Calculated properties

DFT (r2SCAN) gives Bi2Si3O9 (space group P63/m) an atomic volume of 13.8 Å3/atom.
SCAN+rVV10 gives As2O3 (space group R3m) (under uniaxial strain of -3% in the [1-100] direction) an atomic volume of 17.5 Å3/atom. As measured, unstrained As2O3 (P21/c) has a volume of 16.56 Å³/atom (diffraction).
OFR2 gives Ge4Si5C3 (space group Cm) an atomic volume of 18.7 Å3/atom.
N12 predicts that SrRuTeO6 (space group P-31c) has an atomic volume of 14.0 Å3/atom.